Formula & Space group & System & Theory & Remark & Result & experiment \\
\hline
mercury(II) phosphide & Pn-3m & - & PET-MAD-S 1.6 (machine-learned potential) & - & lowest optical phonon at the zone centre (negative if imaginary) -116.1 cm⁻¹ & - \\
ordered In$_{0.5}$Al$_{1.5}$O$_{3}$ & R-3 & - & DFT (PBEsol) & without LO-TO splitting & highest zone-center phonon frequency 707 cm-1 & - \\
Cd$_{5}$MgTe$_{6}$ & C2/m & - & PET-MAD-S 1.6 (machine-learned potential) & - & volume 28.0 Å³/atom & - \\
Ca$_{2}$Si$_{2}$AsP$_{2}$Cl$_{3}$ & Cm & on the lattice of Ca2Si2AsP2Br3 & r2SCANh & doubtful: the step to a band edge, which was taken from another method's bands, may not hold here & computed smallest direct gap 0.769 eV & - \\
ordered Si$_{0.5}$Ge$_{0.3}$Sn$_{0.2}$ & R3m & at 2 GPa & DFT (r2SCAN) & - & density of states within about 0.2 eV of the Fermi level 0.185 states/eV per atom & - \\
stannic chloride & P2/c & - & optB88-vdW & - & volume 27.0 Å³/atom & - \\
cobalt tetraphosphide & Immm & at 3 GPa & PW91 & - & density of states within about 0.2 eV of the Fermi level 0.487 states/eV per atom & - \\
NbMoSe$_{3}$S & P3m1 & +3% biaxial strain in the (0001) plane & PBE+D3(BJ) & - & strain normal to the (0001) plane -1.204 % & - \\
CaMg$_{2}$Sb$_{2}$ & P-3m1 & - & PET-OMat-S (machine-learned potential) & - & shear modulus (Hill average) 24.61 GPa; Young's modulus (Hill average) 61.31 GPa; elastic constant C11 76.49 GPa; elastic constant C12 28.96 GPa; elastic constant C13 21.73 GPa; elastic constant C33 65.95 GPa & - \\
ordered In$_{0.5}$Ga$_{0.5}$P & P3m1 & - & PET-OMat-S+D3(BJ) (machine-learned potential) & - & volume 22.9 Å³/atom & - \\
Ca$_{2}$TiPbO$_{6}$ & Fm-3m & - & MACE-MPA-0 (machine-learned potential) & - & volume 13.5 Å³/atom & - \\
Pd$_{2}$CoNiSn$_{2}$Si$_{2}$ & Pm & - & MACE-MPA-0 (machine-learned potential) & - & formation energy -0.27 eV/atom & - \\
MgGe$_{2}$ZrO$_{5}$ & P3m1 & - & optB88-vdW & doubtful & mean electron effective mass 0.74 m_e & - \\
Pt$_{3}$In$_{5}$Al & P3m1 & - & DFT (PBE) & doubtful: it includes the strain energy of another functional's geometry & formation energy -0.44 eV/atom & - \\
TiTaCo$_{3}$Al$_{3}$ & Pmm2 & at 4.5 GPa & MACE-MPA-0 (machine-learned potential) & - & volume 13.2 Å³/atom & - \\
Hf$_{2}$Si$_{4}$C$_{5}$ & R-3m & on the lattice of Ta2Si4C5 & rVV10 & - & density of states within about 0.4 eV of the Fermi level 0.192 states/eV per atom & - \\
Ni$_{3}$Cu$_{3}$Al$_{2}$ & R3m & at 3 GPa & DFT (PBEsol) & - & density of states within about 0.2 eV of the Fermi level 0.495 states/eV per atom & - \\
CrTiN$_{2}$ & P4/mmm & - & LDA (VWN) & - & net magnetic moment 0.60 μB/atom & - \\
Hf$_{2}$ZrS$_{6}$ & - & 2D sheet & DFT (PBEsol) & - & hole mass (harmonic mean over directions) 0.239 m_e & - \\
Ti$_{6}$CN$_{5}$ & P2/m & +0.8% biaxial strain in the (001) plane & DFT (PBEsol) & - & computed band gap 0.00 eV & - \\
K2NiF4-type C2S & I4/mmm & - & vdW-DF-cx & - & mean electron effective mass 0.62 m_e & - \\
MoReTe$_{4}$ & Cm & - & DFT (LDA) & - & volume 24.8 Å³/atom & - \\
MoGeSi & I4mm & - & DFT (PBEsol) & - & lattice constant a 3.245 Å; lattice constant c 8.010 Å; density 7.742 g/cm³; mean distance to the nearest neighbour 2.618 Å; shortest distance from Mo to its first shell of neighbours 2.622 Å; longest distance from Mo to its first shell of neighbours 2.737 Å & - \\
WMoS2Se2 & Pm & -3% biaxial strain in the (001) plane & DFT (LDA) & - & computed band gap 0.78 eV & WMoS2Se2 (alloy, P63/mmc): optical gap = 1.74 eV (nanostructure, UV-Vis absorbance) \\
VPt$_{2}$Se$_{4}$Te$_{2}$ & C2/m & - & DFT (PBE) & doubtful: it includes the strain energy of another functional's geometry & formation energy -0.33 eV/atom & - \\
titanium & Fm-3m & - & EAM (force field) & - & bulk modulus 98 GPa & Ti (phase not stated): bulk modulus = 109 GPa (120 K) \\
ordered Sn$_{1.5}$Ge$_{1.5}$N$_{4}$ & Pm & +0.75% biaxial strain in the (001) plane & BLYP & doubtful & hole mass (harmonic mean over directions) 2.845 m_e & - \\
ordered Sc$_{0.5}$Al$_{0.5}$N & P-6m2 & - & GW (G0W0 from PBE) & - & computed band gap 2.73 eV & - \\
HfZrSe4 & I-4m2 & +1.5% uniaxial strain along [001] & HSEsol & doubtful: the step to a band edge, which was taken from another method's bands, may not hold here & computed smallest direct gap 0.695 eV & - \\
TiGeO4 & Cmmm & on the lattice of SnGeO4 & LAK & - & computed smallest direct gap 1.526 eV & - \\
Pd3Nb2S8 & Pbam & - & optB88-vdW & - & formation energy -0.87 eV/atom & - \\
ordered Zr$_{0.5}$Ti$_{0.5}$Si & Pmmm & at 2 GPa & DFT (PBEsol) & - & lattice constant a 3.750 Å; lattice constant b 3.850 Å; lattice constant c 4.317 Å; density 5.202 g/cm³; mean distance to the nearest neighbour 2.687 Å; shortest distance from Zr to its first shell of neighbours 2.687 Å & - \\